DFT results

Mg [#139] | r2SCAN | V/N 23 Å^3/atom; vs experimental value: Mg (P63/mmc): volume = 23.24 Å³/atom (diffraction)
Ni₄La₃Si₄ [#71], +0.5% biaxial strain in the (001) plane | PBEsol | V/N 18 Å^3/atom
W₃NbSe₈ [#44], -1.5% uniaxial strain along [001] | PBE+D3(BJ) | maximum distance from W to its first-shell neighbors 2.546 Å | ⟨ε⊥⟩ 0.262 %
NiPt₃Ge₂Si₂ [#6], -1.2% biaxial strain in the (001) plane | PBE | maximum distance from Ni to its first-shell neighbors 3.025 Å | strain perpendicular to the (001) plane 1.307 %